Calculations on In2GaAlN4 in P3m1 (+1.6% biaxial strain in the (0001) plane) with GLLB-SC yield a calculated bandgap of 1.35 eV.

Calculations on SbGaSe2Te in Cm (+3.6% uniaxial strain along [001]) with PBE+D3(BJ) yield a V/N of 25.6 A^3/atom.

With r2SCAN meta-GGA, we obtain for MnCo$_7$ in #35 (under uniaxial strain of +1% in the [100] direction) a density of electronic states g(E) within roughly 0.2 eV on either side of the Fermi level of 0.927 states/eV per atom, a spin polarisation in the vicinity of the Fermi level of -70.88 % and a maximum atom-resolved spin moment of 3.383 μB.

Calculations on InPS$_4$ in #82 (+0.75% equibiaxial strain in (100)) with MACE-MPA-0 (machine-learned potential) yield a V/N of 25.8 A^3/atom. Measurements on unstrained InPS4 (I-4) find a volume of 23.87 Å³/atom (diffraction).

With DFT-LDA, we obtain for SnO$_2$ (stannic oxide) in #198 a mass density of 4.360 g/cm3 and a unit-cell edge length a of 7.715 angstrom. Measurements on SnO2 (phase not stated) find a density of 6950 kg/m³ (tetragonal).

With DFT (PBE), we obtain for Cd$_5$STe$_4$ in #139 (at 1.5 GPa) a unit-cell edge length a of 4.210 angstrom, a lattice parameter c of 30.07 angstrom, a mass density of 6.884 g/cm3, an average nearest-neighbor distance of 2.867 angstrom and an average nearest-neighbor distance at the 6-coordinate Cd site of 2.991 angstrom.

Calculations on AgBiNCl in #160 (at 2 GPa) with HSE06@PBE yield a calculated bandgap of 1.35 eV.

Calculations on HfWTi$_2$O$_8$ in #21 with TPSS yield a calculated bandgap of 0.00 eV.

Calculations on ZrCr$_3$N$_4$ in #65 with DFT (PBEsol) yield a maximum atom-resolved spin moment of 2.478 μB.

Calculations on NiCu$_2$Ru in #123 with PET-OMat-S (machine-learned potential) (remark: without LO-TO splitting) yield a highest optical phonon frequency at Γ of 249 1/cm.

With PET-OMAD-S (machine-learned potential), we obtain for AgInS$_2$ (AIS) in #40 a total energy with respect to the I$\bar{4}$2d-ordered phase of 44.11 meV/atom.

Calculations on a 2D form of Pb$_3$GeSe$_4$ with DFT (PBEsol) (remark: doubtful) yield an electron affinity of 2.91 eV.